Calculated properties

PET-OMat-S (machine-learned potential) predicts that PdCo2RuGe2 (palladium cobalt ruthenium germanide) (P-6m2) has a volume of 13.4 Å³/atom.

PET-MAD-S 1.6 (machine-learned potential) gives C5 Si4 Sn1 (Imm2) a volume of 11.4 Å³/atom.

rev-vdW-DF2 gives β-tetraphosphorus pentasulfide a volume of 22.5 Å³/atom. As measured, it has a volume of 23.20 Å³/atom (diffraction).

DFT-PBE predicts that ZrSnS4 (Cmmm) has a volume of 23.9 Å³/atom.